{"compound": "magnesite (magnesium carbonate)", "space_group": "R-3c, #167", "system": "under uniaxial strain of -3% in the [1-100] direction", "method": "DFT-r2SCAN", "strain-induced change in total energy [meV atom⁻¹]": 6.466, "σ (uniaxial, tension positive) [GPa]": -7.195}
{"compound": "VMoSe2Te2", "space_group": "P3m1, #156", "method": "DFT (LDA)", "remark": "doubtful: it includes the strain energy of another functional's geometry", "ΔEf [eV atom⁻¹]": -0.48}
{"compound": "W2Se3Te", "space_group": "P3m1, #156", "system": "(0001) plane strained biaxially by -3%", "method": "DFT (LDA)", "strain-induced change in total energy [meV atom⁻¹]": 28.26, "avg. in-plane stress (+ = tension) [GPa]": -7.602}
{"compound": "CuSr2S3", "space_group": "Immm, #71", "method": "HSE12", "average volume per atom [Å³/atom]": 23.6}
{"compound": "BaAu2O4", "space_group": "I41/a", "method": "DFT-HSE06", "ΔEf [eV atom⁻¹]": -1.01}
{"compound": "CdZnSSe", "space_group": "P-4m2", "method": "DFT-PBEsol", "calculated band gap Eg [eV]": 0.96, "experiment": "Cd0.5Zn0.5S0.5Se0.5 (wurtzite, P63mc): band gap = 2.43 eV (film, 300 K, optical transmission)"}
{"compound": "strontium metasilicate", "space_group": "P212121, #19", "method": "DFT-r2SCAN", "static εr": 9.9, "experiment": "SrSiO3 (C2/c): static permittivity = 7 (approximate value)"}
{"compound": "BiZn4CsAs2", "space_group": "P4/mmm, #123", "system": "P = 1.5 GPa", "method": "DFT-HSE06", "average volume per atom [Å³/atom]": 24.8}
{"compound": "SiGe", "space_group": "I212121, #24", "method": "DFT-r2SCAN", "calculated band gap Eg [eV]": 0.64, "experiment": "Si0.5Ge0.5 (alloy, amorphous): optical gap = 1.45 eV (film, hydrogenated a-Si,Ge:H, about 50 at.% Ge, glow discharge, Tauc plot)"}
{"compound": "zinc-blende cadmium selenide", "space_group": "F-43m, #216", "system": "(110) plane strained biaxially by -1%", "method": "DFT (LDA)", "strain-induced change in total energy [meV atom⁻¹]": 1.400, "avg. in-plane stress (+ = tension) [GPa]": -0.811}
{"compound": "RbNaZn2Sb2", "space_group": "P-3m1", "method": "DFT-HSE06", "average volume per atom [Å³/atom]": 29.9}
{"compound": "Au4Ti", "space_group": "I4/m, #87", "system": "(110) plane strained biaxially by +0.8%", "method": "mBEEF", "calculated band gap Eg [eV]": 0.00}
{"compound": "AlBiS3", "space_group": "P21/m, #11", "method": "DFT-HSE06", "remark": "doubtful: it includes the strain energy of another functional's geometry", "ΔEf [eV atom⁻¹]": -0.76}
{"compound": "NbTa2CN2", "space_group": "Imm2, #44", "method": "DFT-HSE06", "average volume per atom [Å³/atom]": 11.5}
{"compound": "AuLaN", "space_group": "P4/nmm, #129", "method": "AM05", "density of electronic states g(E) within roughly 0.2 eV on either side of the Fermi level [states/eV per atom]": 0.329}
{"compound": "InScSb2Te6", "space_group": "R3m, #160", "method": "r2SCAN+rVV10", "ΔEf [eV atom⁻¹]": -0.50}